When hexagonal Al3RhIr2Zr3 (#189) is calculated with MACE-MPA-0 (machine-learned potential), the volume per atom is 17.4 Å³/atom.
We ran HSE06 on the (100) surface of AgCd2AlS4 (I-42m) (5.7 Å film) and found that its calculated Eg^dir is 2.627 eV.
We ran PBEsol on a (100)-oriented surface of tetragonal AgF2 (#140) (8.3 Å film) and found that its IP is 7.36 eV.
When Au substituting for Ti in D022 TiAl3 (I4/mmm) (1 in 9) is calculated with r2SCAN, the density of electronic states g(E) within roughly 0.4 eV on either side of the Fermi level is 0.421 states/eV per atom.
When a (100)-oriented surface of tetragonal Ga5Mn2 (#127) (4.3 Å film) is calculated with HSE06 (remark: doubtful: it includes the strain energy of another functional's geometry), the surface energy is 0.85 J/m2.
We ran HSE06 on rhombohedral Rh2La3 (#148) and found that its density of electronic states g(E) within roughly 0.4 eV on either side of the Fermi level is 0.650 states/eV per atom.
When pyrite-type MgTe2 (#205) is calculated with PBEsol, the volume per atom is 28.5 Å³/atom. Experimentally, it has a volume of 28.89 Å³/atom (diffraction).
We ran PBEsol on a film with its surfaces parallel to the (100) planes of HgCd2Te3 (about 14 Å thick ({11-20} on the underlying hexagonal axes), with S for the outermost Te) and found that its IP is 5.46 eV.
We ran r2SCAN on a (11-20)-oriented surface of rhombohedral B2PSb (#160) (6.9 Å film) and found that its surface energy is 1.19 J/m2.
When a (100)-oriented surface of tetragonal ZnCd2SeTe2 (#119) (6.6 Å film) is calculated with rVV10, the calculated Eg^dir is 1.199 eV.
When orthorhombic PtTi5 (#65) is calculated with PET-OMat-S (machine-learned potential), the volume per atom is 16.5 Å³/atom.
When Ni7Sn8 (P2/m) is calculated with BEEF-vdW, the density of electronic states g(E) within roughly 0.4 eV on either side of the Fermi level is 0.423 states/eV per atom.